Calculated properties

| crystal | symmetry | theory | V/N [Å³ per atom] | experimental value |
|---|---|---|---|---|
| Ba₃Sb₂O | Pbam | r²SCAN | 34.2 | volume 33.35 Å³/atom (293 K, diffraction) |